Within r2SCAN+rVV10, a neutral lead-on-sulfur antisite defect (PbS) in PbCd3SSe3 [Pmm2] (32 atoms per supercell, pure elements as reference) (remark: doubtful: it includes the strain energy of another functional's geometry) is found to have a formation energy of 2.69 eV.

A neutral Sr vacancy (next to 12 Rh and 4 Sr) in Sr3CaRh8 [Cm] (36-atom cell) was studied in DFT (PBEsol) (remark: doubtful: the average over energy may be far from the value at the Fermi level itself, and can even change the other way), where its DOS near EF (about ±0.4 eV) equals 1.247 states/eV per atom.

Within r2SCAN meta-GGA, ErTiSi [P4/nmm] is found to have a net spin moment of 1.16 μB per atom.

Within N12, the (110) face of AuCu2 [I4/mmm] (film thickness 4.3 Å) is found to have a WF of 4.61 eV.

Within r2SCAN+D3(BJ), the (001) face of ordered Mg0.5Zn0.5SiO3 [C2/c] (film thickness 9.9 Å) is found to have an E_vac − E_CBM of 3.73 eV.

Within r2SCAN meta-GGA, a neutral H vacancy (site 1 of 2) in AgH2SO5 [P-1] (36-atom cell) is found to have a total magnetization of the cell of 1 μB and a maximum site-projected spin moment of 0.503 μB.

The (010) face of InAl2B2As5 [Cm] (film thickness 3.8 Å) was studied in HSE06 hybrid DFT, where its ionization potential equals 5.81 eV.

The (100) surface of CaCo2P2 [I4/mmm] (3.8 Å film) was studied in DFT (PBEsol), where its E_surf equals 1.63 J/m^2.

Within PET-OMAD-S (machine-learned potential), ZnCd3Hg4Te8 [Cm] is found to have a transverse acoustic velocity vT in polycrystalline form of 1.379 km s⁻¹ and a Debye temperature from elastic wave velocities of 143.2 K.

Hg3PbTe4 [Pm-3m] was studied in DFT (PBEsol), where its V/N equals 28.7 Å^3/atom.

Within r2SCAN+D3(BJ)-ATM, a silver substitutional on magnesium (AgMg) in MgZrIn6 [P4/mmm] (1/4 substitution) is found to have a DOS near EF (about ±0.4 eV) of 0.431 states/eV per atom.

Within DFT-LDA, the (001) face of NaReF6 [Fm-3m] (film thickness 12.6 Å) is found to have a net spin moment of 0.17 μB per atom.

A selenium substitutional on nitrogen (SeN) (site 2 of 2) in beta-NaFeO2-type MgSiN2 (doped with 6.25% selenium) was studied in HLE17, where its total magnetization of the cell equals 0.997 μB and its maximum site-projected spin moment equals 0.170 μB.

Within DFT (PBEsol), ordered Hg0.2Zn0.4Cd0.4S0.2Te0.8 [C2] is found to have an excess enthalpy over a mechanical mixture of I-4 HgZn4STe4 and I-4 HgCd4STe4 of 1.989 meV atom⁻¹.

Within HSE06 hybrid DFT, the (110) surface of MgZrPdZn [F-43m] (13.7 Å film) (remark: doubtful: it includes the strain energy of another functional's geometry) is found to have an E_surf of 1.50 J/m^2.

An antimony substitutional on tellurium (SbTe) in CsRbTe [P4/nmm] (1/8 substitution) was studied in TM, where its total magnetization of the cell equals 1 μB.

An iodine substitutional on selenium (ISe) (next to 1 As and 1 Se) in As2Se5 [Fdd2] (1/20 substitution) was studied in PBEsol+D3, where its calculated occupied-unoccupied gap equals 0.000 eV.

Within r2SCAN+rVV10, the (10-10) surface of CsNiI3 [P63/mmc] (20.5 Å film) (remark: not the ground state) is found to have an E_surf of 0.18 J/m^2.

Within r2SCAN meta-GGA, B substituting for Si in orthorhombic Ba2SiO4 [Pnma] (1 in 4) is found to have a unit-cell parameter a of 7.529 Å, a unit-cell edge length b of 5.781 Å, a c-axis length of 10.11 Å, a ⟨d⟩ from the doped site to its 4 NNs of 1.485 Å and a relative change in volume per atom of -1.716 %.

An isolated sheet of ordered MoSSe0.5Te0.5 [Cm] (2-layer stack) was studied in DFT-LDA, where its reciprocal of the direction-averaged inverse hole effective mass equals 2.059 mₑ.

A neutral Mn interstitial in CaMnF6 [P312] (24-atom cell) was studied in PBEsol+SOC (remark: doubtful), where its calculated largest energy gap near the Fermi level equals 0.827 eV.

The (100) surface of CsPbBr3 [Cmcm] (4.5 Å film) was studied in HSE06 hybrid DFT, where its ionization potential equals 6.37 eV. Measurements on CsPbBr3 (perovskite, Pnma) find an ionisation energy of 5.5 eV (film, ultraviolet photoelectron spectroscopy).

Within r2SCAN+D4, the (110) face of ordered Mg0.5Cd0.5Te [Pmc21] (film thickness 4.0 Å) is found to have an E_vac − E_CBM of 3.02 eV.

aluminate sodalite Cd4Al6O12Te was studied in SOGGA, where its calculated largest energy gap near the Fermi level equals 2.564 eV and its calculated occupied-unoccupied gap equals 2.564 eV.

Within vdW-DF-C09, the neutral platinum vacancy (VPt) in half-Heusler MgPtSn (24 atoms per supercell, pure elements as reference) (remark: doubtful: it includes the strain energy of another functional's geometry) is found to have a formation energy of 1.98 eV.

Within r2SCAN meta-GGA, the (010) face of Sc3P [Pnma] (film thickness 12.4 Å) is found to have an avg. NN distance rNN of 2.644 Å, a height difference between the highest and lowest nuclei in the film of 11.47 Å and a minimum distance between any two atoms of 2.600 Å.

Within DFT (PBEsol), a neutral Cd vacancy in Li2CdGeS4 [Pmn21] (32-atom cell, from the pure elements) is found to have a formation energy of 4.31 eV.

Within SevenNet-0 (machine-learned potential), IrPt2AgO6 [R3] is found to have a V/N of 11.9 Å^3/atom.

A carbon substitutional on nitrogen (CN) (next to 6 Hf) in ordered Hf0.75Zr0.25N [P-6m2] (1/16 substitution) was studied in r2SCAN meta-GGA, where its substitutional energy equals 1.90 eV.

Within SCAN+rVV10, Ga substituting for Sn in SnSi9 [I-4] (1 in 4) (remark: doubtful) is found to have a substitutional energy of 0.21 eV.

A neutral Ti vacancy in NaBiTi2O6 [P4mm] (40-atom cell, from the pure elements) was studied in r2SCAN meta-GGA, where its formation energy equals 12.83 eV.

Within DFT (PBEsol), the (100) face of ordered PbSe0.5Te0.5 [I41/amd] (film thickness 6.3 Å) is found to have an E_vac − E_CBM of 3.41 eV.